Calculated properties

Q: What does r²SCAN shifted to the HSE06 gap give for ilmenite MgO3Sn?
A: The refractive index at long wavelengths is 1.84, the electronic permittivity is 3.40, the refractive index at 589 nm is 1.87, the birefringence at long wavelengths is 0.040, the birefringence at 589 nm is 0.042 and the Abbe number is 41.

Q: What does r²SCAN shifted to the HSE06 gap with spin–orbit coupling give for orthorhombic Bi3I4LaO4 [Amm2, no. 38]?
A: The refractive index at long wavelengths is 2.60, the electronic permittivity is 6.78, the refractive index at 589 nm is 2.96, the birefringence at long wavelengths is 0.233, the birefringence at 589 nm is 0.382 and the onset of direct absorption at 1 per μm is 2.10 eV.

Task: estimate the r²SCAN shifted to the HSE06 gap result for NdTaO4 [P21/c].
Answer: refractive index at long wavelengths 2.08, electronic permittivity 4.34, refractive index at 589 nm 2.13, birefringence at long wavelengths 0.039, birefringence at 589 nm 0.040 and Abbe number 35
Experimentally, NdTaO4 (M-type fergusonite, I2/a, C2/c) has an electronic permittivity of 4.57 (ceramic, 300 K, infrared reflectivity fit).

Task: estimate the r²SCAN shifted to the HSE06 gap result for monoclinic MoO7Te2 [P2_1/c, no. 14].
Answer: refractive index at long wavelengths 2.14, electronic permittivity 4.57, refractive index at 589 nm 2.21, birefringence at long wavelengths 0.097, birefringence at 589 nm 0.112 and Abbe number 21

Task: estimate the r²SCAN+U+rVV10 shifted to the HSE06 gap result for monoclinic Br6Ge2V [C2/m, no. 12].
Answer: refractive index at long wavelengths 2.27, electronic permittivity 5.17, refractive index at 589 nm 2.40, birefringence at long wavelengths 0.099, birefringence at 589 nm 0.119 and onset of direct absorption at 1 per μm 3.25 eV

Task: estimate the r²SCAN shifted to the HSE06 gap result for tetragonal S3Sr [P-42_1m, no. 113].
Answer: refractive index at long wavelengths 2.41, electronic permittivity 5.80, refractive index at 589 nm 2.54, birefringence at long wavelengths 0.155, birefringence at 589 nm 0.191 and onset of direct absorption at 1 per μm 2.82 eV

Task: estimate the r²SCAN+rVV10 shifted to the HSE06 gap result for monoclinic C6H5Cl2N [P2_1/c, no. 14].
Answer: refractive index at long wavelengths 1.83, electronic permittivity 3.36, refractive index at 589 nm 1.89, birefringence at long wavelengths 0.386, birefringence at 589 nm 0.433 and Abbe number 22

Task: estimate the r²SCAN+U+rVV10 shifted to the HSE06 gap result for triclinic Cl2Cs2I4Mo [P-1, no. 2].
Answer: refractive index at long wavelengths 3.14, electronic permittivity 9.88, refractive index at 589 nm 1.94, birefringence at long wavelengths 2.325, birefringence at 589 nm 0.872 and onset of direct absorption at 1 per μm 0.42 eV

Task: estimate the r²SCAN shifted to the HSE06 gap result for tetragonal ordered Mg0.2Cd0.8O [I4/m, no. 87].
Answer: refractive index at long wavelengths 2.16, electronic permittivity 4.66, refractive index at 589 nm 2.28, birefringence at long wavelengths 0.020, birefringence at 589 nm 0.022 and onset of direct absorption at 1 per μm 2.72 eV

Q: What does r²SCAN+U shifted to the HSE06 gap give for rhombohedral As2Co2O8Pb [R-3, no. 148]?
A: The refractive index at long wavelengths is 2.02, the electronic permittivity is 4.07, the refractive index at 589 nm is 2.07, the birefringence at long wavelengths is 0.029, the birefringence at 589 nm is 0.034 and the Abbe number is 28.

Task: estimate the r²SCAN shifted to the HSE06 gap result for orthorhombic LaNd2O4PrSe3 [Amm2, no. 38].
Answer: refractive index at long wavelengths 2.63, electronic permittivity 6.94, refractive index at 589 nm 3.22, birefringence at long wavelengths 1.023, birefringence at 589 nm 2.171 and onset of direct absorption at 1 per μm 2.31 eV

Q: What does r²SCAN+U shifted to the HSE06 gap give for triclinic CoCuO12V4 [P1, no. 1]?
A: The refractive index at long wavelengths is 2.13, the electronic permittivity is 4.52, the refractive index at 589 nm is 2.22, the birefringence at long wavelengths is 0.161, the birefringence at 589 nm is 0.183 and the onset of direct absorption at 1 per μm is 2.98 eV.

Task: estimate the r²SCAN+U+rVV10 shifted to the HSE06 gap result for C4H16Mn2N2O14P2 [P21/c].
Answer: refractive index at long wavelengths 1.60, electronic permittivity 2.55, refractive index at 589 nm 1.61, birefringence at long wavelengths 0.067, birefringence at 589 nm 0.071 and Abbe number 58

Q: What does r²SCAN+U shifted to the HSE06 gap give for rhombohedral BaF6Mn [R-3, no. 148]?
A: The refractive index at long wavelengths is 1.60, the electronic permittivity is 2.55, the refractive index at 589 nm is 1.62, the birefringence at long wavelengths is 0.003, the birefringence at 589 nm is 0.003 and the Abbe number is 43.

Q: What does r²SCAN shifted to the HSE06 gap with spin–orbit coupling give for monoclinic BiKO12P4 [P2_1, no. 4]?
A: The refractive index at long wavelengths is 1.69, the electronic permittivity is 2.87, the refractive index at 589 nm is 1.72, the birefringence at long wavelengths is 0.008, the birefringence at 589 nm is 0.009 and the Abbe number is 44.

Task: estimate the r²SCAN shifted to the HSE06 gap result for monoclinic Cs2O4W [C2/m, no. 12].
Answer: refractive index at long wavelengths 1.72, electronic permittivity 2.96, refractive index at 589 nm 1.74, birefringence at long wavelengths 0.017, birefringence at 589 nm 0.018 and Abbe number 44

Q: What does r²SCAN shifted to the HSE06 gap give for trigonal BaCu2Se2 [P-3m1, no. 164]?
A: The refractive index at long wavelengths is 2.82, the electronic permittivity is 7.97, the refractive index at 589 nm is 3.29, the birefringence at long wavelengths is 0.099, the birefringence at 589 nm is 0.281 and the onset of direct absorption at 1 per μm is 1.68 eV.

Q: What does r²SCAN shifted to the HSE06 gap give for orthorhombic B5CuO10Tb [Ibam, no. 72]?
A: The refractive index at long wavelengths is 1.67, the electronic permittivity is 2.77, the refractive index at 589 nm is 1.68, the birefringence at long wavelengths is 0.108, the birefringence at 589 nm is 0.116 and the Abbe number is 70.

Q: What does r²SCAN+rVV10 shifted to the HSE06 gap give for monoclinic Br6MgRb2Sr [P2_1/c, no. 14]?
A: The refractive index at long wavelengths is 1.73, the electronic permittivity is 3.00, the refractive index at 589 nm is 1.76, the birefringence at long wavelengths is 0.003, the birefringence at 589 nm is 0.003 and the Abbe number is 36.

Task: estimate the r²SCAN shifted to the HSE06 gap result for monoclinic MgO4Te [P2/c, no. 13].
Answer: refractive index at long wavelengths 1.88, electronic permittivity 3.53, refractive index at 589 nm 1.91, birefringence at long wavelengths 0.071, birefringence at 589 nm 0.075 and Abbe number 34

Task: estimate the r²SCAN shifted to the HSE06 gap result for ZrRhBi [F-43m].
Answer: refractive index at long wavelengths 4.04, electronic permittivity 16.4, refractive index at 589 nm 5.14, onset of direct absorption at 1 per μm 1.73 eV, theoretical onset above band gap 0.39 eV and onset of direct absorption at 10 per μm 2.03 eV

Q: What does r²SCAN+U shifted to the HSE06 gap give for FeO8RbSi3 feldspar [P-1, no. 2]?
A: The refractive index at long wavelengths is 1.57, the electronic permittivity is 2.48, the refractive index at 589 nm is 1.59, the birefringence at long wavelengths is 0.018, the birefringence at 589 nm is 0.021 and the Abbe number is 45.

Q: What does r²SCAN shifted to the HSE06 gap give for Li8NpO6 [R-3]?
A: The refractive index at long wavelengths is 1.75, the electronic permittivity is 3.05, the refractive index at 589 nm is 1.77, the birefringence at long wavelengths is 0.033, the birefringence at 589 nm is 0.035 and the Abbe number is 47.

Task: estimate the r²SCAN+rVV10 shifted to the HSE06 gap result for monoclinic PS3Te [P2_1/c, no. 14].
Answer: refractive index at long wavelengths 2.66, electronic permittivity 7.08, refractive index at 589 nm 3.10, birefringence at long wavelengths 0.069, birefringence at 589 nm 0.298 and onset of direct absorption at 1 per μm 1.95 eV